Calculated properties

When thenardite-type silver sulphate is calculated with HSE06 hybrid DFT, the calculated E_gap is 3.11 eV. Measurements on it find an optical gap of 3.86 eV (at room temperature, by diffuse reflectance, on a polycrystalline sample).